Calculated properties

As measured, KTaO3 (Pm-3m) has a band gap of 3.5 eV (perovskite). Calculations on perovskite potassium metatantalate with GW (G0W0@PBE) yield a theoretical bandgap of 3.35 eV.
With DFT (PBEsol), we obtain for Bi2RuAlO6 [R-3] a cell volume per atom of 11.5 A^3/atom.
Calculations on ordered In₀.₅Ga₀.₅N [P3m1, #156] with PW91 yield a cell volume per atom of 14.1 A^3/atom.
In experiments on Bi2Ru2O7 (Fd-3m), a = 10.293 Å (pyrochlore, powder, diffraction). With r2SCAN meta-GGA, we obtain for Bi₂Ru₂O₇ (bismuth ruthenium oxide) [Fd-3m, #227] a lattice parameter a of 10.29 Å, a ρ_calc of 8.914 g/cc and an avg. NN distance rNN of 2.056 Å.
Calculations on Zr₂Rh₂BiSb [R3m, #160] (+0.5% uniaxial strain along [0001]) with MACE-MPA-0 (machine-learned potential) yield an E(ε) − E(0) of 0.286 meV atom⁻¹ and a uniaxial stress (tension positive) of 0.846 GPa.
Calculations on Sr2RuO2S2 [Imm2] with DFT (PBE) yield a cell volume per atom of 18.5 A^3/atom.
When Sr2BN2I (P21/m) is measured, the volume is 23.97 Å³/atom (diffraction). With DFT (PBEsol), we obtain for Sr2BN2I [R-3m] a cell volume per atom of 22.8 A^3/atom.
With DFT (PBE), we obtain for Cs₂PdI₂F₄ [C2/m, #12] a theoretical bandgap of 0.69 eV.
Calculations on ordered Sr₀.₅Ca₀.₅Mo₀.₅W₀.₅O₄ [I-4, #82] (+3% biaxial strain in the (001) plane) with r2SCAN meta-GGA (remark: doubtful) yield a hole conductivity effective mass (directional harmonic mean) of 2.829 m₀.
Calculations on CaPbZr₂O₆ [Pmm2, #25] with DFT (PBEsol) yield a hole conductivity effective mass (directional harmonic mean) of 1.143 m₀.
Calculations on ordered YSc₀.₅Ga₀.₅N₂ [R3m, #160] with DFT (PBEsol) (remark: without LO-TO splitting) yield a highest Γ-point phonon frequency of 606 cm⁻¹.
With DFT-LDA, we obtain for SrGeO3 [R32] (at 5 GPa) a hole conductivity effective mass (directional harmonic mean) of 2.154 m₀.
Calculations on PbSnSSe [Pmm2] (-4.5% uniaxial strain along [001]) with DFT (PBEsol) yield a lattice parameter a of 4.284 Å, a unit-cell parameter b of 5.918 Å, a lattice parameter c of 4.083 Å, a ρ_calc of 7.008 g/cc, an avg. NN distance rNN of 2.872 Å and a smallest first-neighbour distance of selenium of 2.945 Å.
With DFT (PBE), we obtain for Co₂Pd₃Si₁₀ [I4/mmm, #139] (on the lattice of Co2Ni3Si10) a DOS within ~0.4 eV of EF of 0.166 states/eV per atom.
With DFT-LDA, we obtain for LaNi₂P₂ [I4/mmm, #139] (remark: doubtful: it includes the strain energy of another functional's geometry) a heat of formation of -1.07 eV per atom.
With DFT (PBE), we obtain for In₂GaPAs₂ [Immm, #71] (at 2 GPa) a theoretical bandgap of 0.00 eV.
With DFT (PBE), we obtain for CaAu₂Si₂ [I4/mmm, #139] (at 6 GPa) a DOS within ~0.2 eV of EF of 0.263 states/eV per atom.
With DFT (PBEsol), we obtain for BVS₄ [Cmmm, #65] (at 15 GPa) a cell volume per atom of 13.5 A^3/atom.
Calculations on CuGaSTe [Aem2, #39] with optB86b-vdW yield a DOS within ~0.4 eV of EF of 0.112 states/eV per atom.
Calculations on WV₆N₇ [R-3, #148] with PET-OMat-S (machine-learned potential) yield a heat of formation of -0.90 eV per atom.
With DFT (PBEsol), we obtain for Al₃PAs₂ [P3m1, #156] a hole conductivity effective mass (directional harmonic mean) of 0.268 m₀, a GH of 41.43 GPa, a polycrystalline Young's modulus (Hill) of 105.3 GPa, a C11 of 140.2 GPa and a C12 of 49.50 GPa.
Calculations on In₂GaN₃ [Pm, #6] with DFT (PBE) (remark: doubtful: it includes the strain energy of another functional's geometry) yield a heat of formation of 0.00 eV per atom.
With r2SCAN meta-GGA, we obtain for In₂B₂N₃P [Amm2, #38] a DOS within ~0.2 eV of EF of 0.368 states/eV per atom.
Experiment gives MgGeO3 (Pbca) at ambient pressure an optical gap of 5.68 eV (polycrystal, 295 K, diffuse reflectance). With HSE06@PBE, we obtain for clinoenstatite-type magnesium metagermanate (at 1.5 GPa) a theoretical bandgap of 4.21 eV.